Experiment gives AlAs (zincblende, F-43m) a bulk modulus of 77 GPa. GFN1-xTB (tight binding) gives wurtzite aluminum arsenide [P63mc, #186] a K0 of 67 GPa.
PET-MAD-S 1.6 (machine-learned potential) predicts that Nb2CN [P4/nmm, #129] (uniaxial strain ε = +1.5% along [001]) has a volume per atom of 11 Å3/atom.
PET-OMAD-S (machine-learned potential) gives Pt5Te4 [P21/c] a volume per atom of 21 Å3/atom.
DFT-PBEsol gives GaAlO3 [R3c, #161] (uniaxial strain ε = -1% along [1-100]) a total energy per atom referenced to zero strain of 0.984 meV atom⁻¹ and a uniaxial normal stress (compression negative) of -3.473 GPa.
HSE06@PBE gives a sheet of MoSe2 (molybdenum diselenide) a theoretical energy band gap of 2.1 eV.
In experiments on unstrained Sr2CuWO6 (I4/m), the volume is 12.32 Å³/atom (diffraction). SevenNet-0 (machine-learned potential) predicts that double perovskite strontium copper tungstate (uniaxial strain ε = -1.5% along [100]) has a volume per atom of 13 Å3/atom.
PET-OMAD-S+D3(BJ) (machine-learned potential) predicts that chalcopyrite BeSnAs2 (uniaxial strain ε = +0.5% along [110]) has a volume per atom of 21 Å3/atom.
DFT-PBEsol gives HfZrGe2O8 [I-4, #82] an E_f of -2.7 eV per atom.